Simulation summary

With GAM, we obtain for NaIn2Br3 (space group Immm) a volume of 36.9 Å³ per atom.
Calculations on Hg2CdS2Se (space group Cmc21) (P = 3 GPa) with HSE06 yield a volume of 25.8 Å³ per atom.
With SG4, we obtain for Ru6Pd (space group R-3m) a volume of 13.5 Å³ per atom.
With r2SCAN, we obtain for K2ZrTaN6 (space group P4/mmm) (P4/mmm order with 67% unlike pairs) a volume of 15.0 Å³ per atom.
Calculations on AlTi4N4 (space group I4/m) with r2SCAN+rVV10 yield a volume of 10.2 Å³ per atom.
With r2SCAN, we obtain for W5Nb2 (space group R-3m) a volume of 16.4 Å³ per atom.
With PBEsol, we obtain for Ga3Ag4ZnSr2 (space group P-4m2) a volume of 21.2 Å³ per atom.
Calculations on GeSn2Zn3O6 (space group P4mm) (P = 2 GPa) with rev-vdW-DF2 yield a volume of 14.3 Å³ per atom.
With PET-OMat-S (machine-learned potential), we obtain for CoV11 (space group Immm) a volume of 13.1 Å³ per atom.
With LDA, we obtain for TlHO (space group P-1) (remark: doubtful: it relaxed to a cell whose proportions differ from the given one's by over 8%) a volume of 15.1 Å³ per atom.
With SevenNet-0 (machine-learned potential), we obtain for SnNb2Ba3O9 (space group P-3m1) (+1% biaxial strain parallel to (10-10)) a volume of 14.8 Å³ per atom.
Calculations on In2Cu3Pd2 (space group C2/m) with HSE06 yield a volume of 15.4 Å³ per atom.
Calculations on fluorite-type PtAl2 (space group Fm-3m) with LDA yield a volume of 17.0 Å³ per atom. Measurements on PtAl2 (Fm-3m) find a volume of 17.20 Å³/atom (diffraction).
Calculations on HfGa2-type Al2Ti (P = 5 GPa) with MACE-MPA-0 (machine-learned potential) yield a volume of 15.2 Å³ per atom. In the lab, Al2Ti (Cmmm) at ambient pressure shows a volume of 16.09 Å³/atom (diffraction).
With PBEsol, we obtain for α-UH2O4 a volume of 10.3 Å³ per atom. Experiment gives UH2O4 (Pbca) a volume of 12.59 Å³/atom (diffraction).
With r2SCAN, we obtain for Al5As3Se3 (space group Pmm2) (P = 1.5 GPa) a volume of 23.4 Å³ per atom.